We ran PET-OMat-S (machine-learned potential) on triclinic Mg4Sn3GeAs8 [P1] (+1% uniaxial strain along [001]) and found that its V/N is 28 Å³/atom.
We ran MACE-MPA-0 (machine-learned potential) on hexagonal Mo-Cu-Ni compound Mo2Cu3Ni3 [P-6m2] and found that its V/N is 13 Å³/atom.
Experiment gives C5H11NO2 (P21/c) at ambient pressure a volume of 8.79 Å³/atom (100 K, diffraction). When C5H11NO2 [P21/c] (at 2 GPa) is calculated with r2SCAN+D3(BJ), the V/N is 7 Å³/atom.
We ran PET-OMat-S (machine-learned potential) on rhombohedral LuOF [R-3m] and found that its V/N is 12 Å³/atom.
When CaCrRh2 [P4/mmm] (at 9 GPa) is calculated with r2SCAN meta-GGA, the V/N is 15 Å³/atom.
When rhombohedral Co-Ag-Cu compound CoAgCu3 [R3m] (-3% biaxial strain in the (0001) plane) is calculated with BEEF-vdW, the V/N is 13 Å³/atom.
When trigonal magnesium lead tin sulfide (MgPb3Sn2S6) [P3m1] (-0.5% biaxial strain in the (0001) plane) is calculated with SG4, the V/N is 23 Å³/atom.
When Pb3MgSe4 [R-3m] (+0.75% uniaxial strain along [1-100]) is calculated with r2SCAN meta-GGA, the V/N is 27 Å³/atom.
When TlSe-type In0.5Ga0.5Se (at 2 GPa) is calculated with HISS+SOC, the V/N is 24 Å³/atom.
We ran DFT (PBEsol) on trigonal Mn-Co-Ni compound Mn3Co3Ni4 [P3m1] and found that its V/N is 10 Å³/atom.
We ran MACE-MPA-0 (machine-learned potential) on cubic manganese mercury selenide (MnHg3Se4) [P-43m] and found that its V/N is 30 Å³/atom.
When Ba2MnO3 (Cc) at ambient pressure is measured, the volume is 17.88 Å³/atom (diffraction). We ran rigid-ion Morse (force field) on trigonal barium manganese oxide (Ba2MnO3) [P-3m1] (at 4 GPa) and found that its V/N is 16 Å³/atom.
We ran PET-OMat-S (machine-learned potential) on tetragonal Hf-Fe-Pd compound HfFePd6 [P4/mmm] and found that its V/N is 15 Å³/atom.
When trigonal titanium tin oxide (TiSn2O6) [P-31m] (P-31m order with 67% unlike pairs) is calculated with r2SCAN meta-GGA, the V/N is 11 Å³/atom.
As measured, C4H5N2O3P (P21/c) at ambient pressure has a volume of 10.90 Å³/atom (293 K, diffraction). When monoclinic C4H5N2O3P [P21/c] (at 1 GPa) is calculated with r2SCAN+D3(BJ), the V/N is 10 Å³/atom.
When tetragonal Fe-Co-Pd compound FeCoPd6 [P4/mmm] (at 7.5 GPa) is calculated with MACE-MPA-0 (machine-learned potential), the V/N is 14 Å³/atom.
When tetragonal calcium iridium arsenide (Ca2Ir3As4) [P4mm] (+1.5% uniaxial strain along [001]) is calculated with PET-MAD-S 1.6 (machine-learned potential), the V/N is 19 Å³/atom.
When trigonal Cd3HgSSe3 [P3m1] is calculated with WC, the V/N is 27 Å³/atom.
When cubic BaCaSnBiO6 [F-43m] (at 6 GPa) is calculated with OFR2, the V/N is 14 Å³/atom.
We ran r2SCAN meta-GGA on ZnInSbTe [R3m] and found that its V/N is 32 Å³/atom.
When tetragonal iron silicide (Fe8Si) [I4/mmm] (no spin) is calculated with DFT (PBEsol), the V/N is 10 Å³/atom.
We ran HSE06 hybrid DFT on rhombohedral ZnGaAsS [R3m] and found that its V/N is 22 Å³/atom.
We ran r2SCAN meta-GGA on LiSr2RuO6 [I4/m] and found that its V/N is 12 Å³/atom.
When tetragonal Ba2MgS2Br2 [I4/mmm] (+1.2% biaxial strain in the (001) plane) is calculated with WC, the V/N is 29 Å³/atom.